- Ru2LaGe2 (space group I4/mmm, tetragonal), +2% biaxial strain parallel to (110): MACE-MPA-0 (machine-learned potential) E_strained − E_unstrained 11.18 meV/atom, ⟨σ∥⟩ (tension positive) 4.470 GPa
- Nb4Hf3 (space group Fmm2, orthorhombic): PET-OMat-S (machine-learned potential) mean atomic volume 19.9 Å3/atom
- VHfSi4 (space group Amm2, orthorhombic), using the HfTiSi4 cell parameters: GGA-PBEsol DOS within ~0.2 eV of EF 0.617 states/eV per atom
- Ni2GeSi (space group Pmn2_1, orthorhombic), +1.5% uniaxial deformation along [001]: GGA-PBEsol longest Ni bond length in the first coordination shell 2.837 angstrom, average lateral strain -0.512 %
- MgKSb (space group P4/nmm, tetragonal), -3% biaxial strain parallel to (110): GGA-PBE E_strained − E_unstrained 9.496 meV/atom, ⟨σ∥⟩ (tension positive) -1.671 GPa
- AlGa3N4 (space group Cm, monoclinic), -2.4% uniaxial deformation along [001]: GGA-PBEsol longest N bond length in the first coordination shell 1.957 angstrom, average lateral strain 0.606 %
- lanthanum hexaboride (LaB6) (space group Pm-3m, cubic): GGA-PBEsol DOS within ~0.2 eV of EF 0.127 states/eV per atom
- potassium orthostannate (K4SnO4) (space group P-1, triclinic), -1.5% biaxial strain parallel to (001): GGA-PBEsol average electron effective mass 0.46 m_0
- AsSbSeTe2, sheet: PET-OMat-S (machine-learned potential) lowest ω_opt(Γ) (< 0 if imaginary) 41.84 cm-1
- W2Ta (space group Fmmm, orthorhombic), -2.4% uniaxial deformation along [001]: GGA-PBEsol a-axis length 3.204 angstrom, b-axis length 4.584 angstrom, unit cell dimension c 13.17 angstrom, ρ 18.84 g/cm^3, mean nearest-neighbour (NN) spacing 2.694 angstrom, smallest first-neighbour distance of tungsten 2.671 angstrom
- HfSi3O8 (space group P-4, tetragonal): GGA-PBE mean atomic volume 18.7 Å3/atom
- Al4PAs3 (space group Cm, monoclinic), Cm atomic arrangement with 46% mixed pairs: HSE06@PBE calculated E_gap 2.03 eV
- CdSnPbS3 (space group I4mm, tetragonal): PET-OMAD-S (machine-learned potential) mean atomic volume 23.3 Å3/atom
- rock-salt InP (space group Fm-3m): MS2 mean atomic volume 20.5 Å3/atom [expt.: InP (F-43m): volume 25.27 Å³/atom (diffraction)]
- Ga4As3N (space group P-43m): GGA-PBE ρ 5.304 g/cm^3, mean nearest-neighbour (NN) spacing 2.234 angstrom, a-axis length 5.452 angstrom, N-site bond length averaged over the 4 nearest neighbours 2.099 angstrom
- SrPbHf2O6 (space group Pmm2): MACE-MPA-0 (machine-learned potential) mean atomic volume 14.4 Å3/atom
- Al5Mo (space group P6_322, hexagonal), +1% uniaxial deformation along [0001]: vdW-DF-C09 DOS within ~0.4 eV of EF 0.201 states/eV per atom
- Bi2Zn3S2Cl8 (space group C2/m, monoclinic): PBE+D3(BJ) ρ 4.490 g/cm^3, mean nearest-neighbour (NN) spacing 2.551 angstrom, a-axis length 12.40 angstrom, b-axis length 7.219 angstrom, unit cell dimension c 8.992 angstrom, β angle of the conventional unit cell 117.9 °
- AlFeDy (space group Amm2, orthorhombic): GGA-PBE mean atomic volume 18.0 Å3/atom
- In2SbP (space group P-4m2): PBE+D3(BJ) calculated E_gap 0.00 eV
- Al2GaAs3 (space group Cm, monoclinic), Cm atomic arrangement with 44% mixed pairs: GGA-PBE formation energy from the elements -0.45 eV atom⁻¹
- Co8MoNb3 (space group P-4m2, tetragonal): LDA DOS within ~0.4 eV of EF 1.666 states/eV per atom, largest atomic spin magnetic moment 0.000 μB
- Ni3AuCu2Sn2 (space group Pm), -2.4% biaxial strain in the (001) plane: GGA-PBEsol calculated E_gap 0.00 eV
- 21R-SiC (space group R3m), +0.75% uniaxial strain along [0001]: GGA-PBE a-axis length 3.093 angstrom, unit cell dimension c 53.54 angstrom, ρ 3.152 g/cm^3, mean nearest-neighbour (NN) spacing 1.897 angstrom, smallest first-neighbour distance of carbon 1.896 angstrom, longest C bond length in the first coordination shell 1.914 angstrom [expt.: unstrained SiC (21R, R3m): a = 3.08, c = 52.89 Å; unstrained SiC (α (6H), P63mc): density 3.2 g/cm³]
- rhombohedral graphite (C) (space group R-3m), started as R-3m (form 1): r2SCAN+rVV10 structural energy difference relative to the P63/mmc form 0.27 meV/atom
- TaTiSiGe (space group Pmmm, orthorhombic): AM05 DOS within ~0.2 eV of EF 0.534 states/eV per atom
- MgGeSb2 (space group Pna2_1, orthorhombic): HSE06@PBE calculated minimum direct band gap 0.984 eV
- SnHfSSe3, sheet: GGA-PBEsol (remark: doubtful) work function φ 5.91 eV
- TiZrH2 (space group Pm, monoclinic): PET-MAD-S 1.6 (machine-learned potential) mean atomic volume 11.5 Å3/atom
- GeSi3O8 (space group P3, trigonal), +1% biaxial strain parallel to (10-10): GGA-PBE unit cell dimension c 8.932 angstrom, ρ 2.322 g/cm^3, mean nearest-neighbour (NN) spacing 1.647 angstrom, smallest first-neighbour distance of oxygen 1.632 angstrom, longest O bond length in the first coordination shell 1.768 angstrom, perpendicular strain ε⊥ along the (10-10) normal -0.394 %
- AgCo2Rh (space group P3m1, trigonal): SCAN formation energy from the elements 0.17 eV atom⁻¹
- WTiAg2O6 (space group R3, rhombohedral): GGA-PBE mean atomic volume 12.0 Å3/atom